Calculations on ZrHgCu2Se2Te2 (Fmm2, No. 42) (+2% equibiaxial strain in (100)) with Hartree-Fock yield a volume per atom of 34 Å3/atom.
Calculations on BeS (P-3m1, No. 164) (-1% equibiaxial strain in (0001)) with r2SCAN+D3(BJ) yield a volume per atom of 15 Å3/atom.
With HSE06 hybrid DFT, we obtain for cubic LaH2 (+1% equibiaxial strain in (110)) a volume per atom of 15 Å3/atom. Experiment gives unstrained LaH2 (Fm-3m) a volume of 15.00 Å³/atom (diffraction).
With HSE06 hybrid DFT, we obtain for AuAgMgCa (Cm, No. 8) a volume per atom of 23 Å3/atom.
With GGA-PBEsol, we obtain for NiZn2Ba (R3m, No. 160) a volume per atom of 22 Å3/atom.
Calculations on 2H-TaS2 (P63/mmc, No. 194) (-1.5% equibiaxial strain in (0001)) with HSE06+D3(BJ) yield a volume per atom of 17 Å3/atom. Experimentally, unstrained TaS2 (P63/mmc) has a volume of 19.18 Å³/atom (diffraction).
Calculations on Au2RhSc (P4/mmm, No. 123) with GGA-PBEsol yield a volume per atom of 16 Å3/atom.
Calculations on GaInSTe (P-3m1, No. 164) with PBEsol+D3 yield a volume per atom of 27 Å3/atom.
With HSE06 hybrid DFT, we obtain for Sn2GeSi5 (P3m1) (-0.8% biaxial strain in the (0001) plane) a volume per atom of 23 Å3/atom.
Calculations on ordered SnS0.4Se0.6 (R-3m, No. 166) with GGA-PBEsol yield a volume per atom of 25 Å3/atom.
With GGA-PBEsol, we obtain for Nb4Ta4VHf (P-1, No. 2) a volume per atom of 17 Å3/atom.
Calculations on BiPb2Sr (P4/mmm, No. 123) (+1.6% equibiaxial strain in (110)) with HSE06 hybrid DFT yield a volume per atom of 32 Å3/atom.